Crystal; Symmetry; Case; Method; Remark; Result; measured
AlAgMg2Se4; I-42m; -; r²SCAN; -; calculated lowest direct bandgap 2.448 eV; -
Ga4CdP4Se; Cm; -; GGA-PBEsol; doubtful: it relaxed to a cell whose proportions differ from the given one's by over 8%; calculated lowest direct bandgap 1.194 eV; -
ordered Hg0.4Cd0.6Te; R3m; -; HSE06; -; calculated lowest direct bandgap 0.676 eV; -
ZrPb2O4; I4/mmm; at 12 gigapascals; M06-HF; -; calculated lowest direct bandgap 8.958 eV; -
MoAg2LiO3F3; R3; -; HSE06; -; calculated lowest direct bandgap 3.972 eV; -
TiCdO3; Pnma; -0.8% strain applied along the [001] axis; M08-SO; -; "calculated lowest direct bandgap 7.075 eV; median optical transition energy 10.99 eV"; unstrained TiCdO3 (Pnma): band gap = 2.8 eV (powder, diffuse reflectance)
chalcopyrite AlCuS2; -; -; revM06; -; calculated lowest direct bandgap 4.954 eV; band gap = 3.5 eV (chalcopyrite, 298 K)
SnFr2H6; P-3m1; -; HSE06; -; "calculated lowest direct bandgap 2.324 eV; arithmetic mean of the Voigt and Reuss shear moduli 8.20 GPa; Hill-averaged Young's modulus 20.32 GPa; elastic constant C11 33.50 GPa; elastic constant C12 10.49 GPa; elastic constant C13 6.37 GPa"; -
ordered PbZr0.5Ti0.5O3; P4/mmm; -; evGW0@r2SCAN; -; calculated lowest direct bandgap 2.908 eV; -
GeSi13; Cm; -; LAK; -; calculated lowest direct bandgap 1.340 eV; -
CaLi2Ge; Fm-3m; -; HSE06; -; "calculated lowest direct bandgap 0.415 eV; arithmetic mean of the Voigt and Reuss shear moduli 29.33 GPa; Hill-averaged Young's modulus 70.82 GPa; elastic constant C11 71.86 GPa; elastic constant C12 24.59 GPa; elastic constant C44 33.88 GPa"; -
ordered GeSe0.25Te0.75; Pm; -0.8% strain applied along the [100] axis; rev-vdW-DF2; -; calculated lowest direct bandgap 0.507 eV; -